ordered W₀.₈Mo₀.₂C (Cm, No. 8) was studied in vdW-DF-C09, where its density of states within about 0.4 eV of the Fermi energy equals 0.180 states/eV per atom. The point defect C_N (next to 6 Hf) in ordered Hf₀.₅Zr₀.₅N (P-6m2, No. 187) (with 5.56% carbon) was studied in GGA-PBE, where its density of states within about 0.4 eV of the Fermi energy equals 0.263 states/eV per atom. Within r²SCAN, tungsten mononitride (P6₃/mmc, No. 194) is found to have a density of states within about 0.4 eV of the Fermi energy of 0.332 states/eV per atom. Within LDA, the point defect V_As⁰ in Ga₂NAs (P3m1, No. 156) (36-atom supercell) is found to have a density of states within about 0.4 eV of the Fermi energy of 0.149 states/eV per atom. The point defect Zr_Nb in C15 NbCo₂ (on 1 of 8 sublattice sites) was studied in GGA-PBE, where its density of states within about 0.4 eV of the Fermi energy equals 1.546 states/eV per atom, its spin polarization around the Fermi energy equals -8.14 %, its total magnetic moment per cell equals 4.645 Bohr magnetons and its maximum site-projected spin moment equals 0.339 Bohr magnetons. Within LDA, Co2FeAl (Fm-3m) is found to have a density of states within about 0.4 eV of the Fermi energy of 0.579 states/eV per atom and a maximum site-projected spin moment of 2.613 Bohr magnetons. Experiment gives CoFe0.5Al0.5 (Pm-3m) an ordered moment of 2.68 μB (film, 10 nm, for Fe, 300 K, XMCD sum rules). Hf substituting for Mo in Mo (Im-3m) (1 in 32) was studied in GGA-PBE, where its density of states within about 0.4 eV of the Fermi energy equals 0.644 states/eV per atom. Within GGA-PBEsol, In₄N₂PSb (P1, No. 1) is found to have a density of states within about 0.4 eV of the Fermi energy of 0.218 states/eV per atom. Within r²SCAN, the point defect Nb_Mo (site 2 of 2) in W₄Mo₃N₇ (P-6m2, No. 187) (with 11.1% niobium) is found to have a density of states within about 0.4 eV of the Fermi energy of 0.520 states/eV per atom. Within GGA-PBEsol, the point defect V_Ru⁰ in hcp ruthenium (P6₃/mmc, No. 194) (36-atom supercell) is found to have a density of states within about 0.4 eV of the Fermi energy of 0.849 states/eV per atom. Within PBE+D3(BJ), Br substituting for Se (next to 2 Hf and 1 Ta) in HfTaSe2Te2 (Pm) (1 in 8) is found to have a density of states within about 0.4 eV of the Fermi energy of 0.416 states/eV per atom. Within LDA, LiCaCu₄ (Cmmm, No. 65) (+0.5% biaxial strain in the (100) plane ({11-20} of the parent hexagonal lattice)) is found to have a density of states within about 0.4 eV of the Fermi energy of 0.378 states/eV per atom.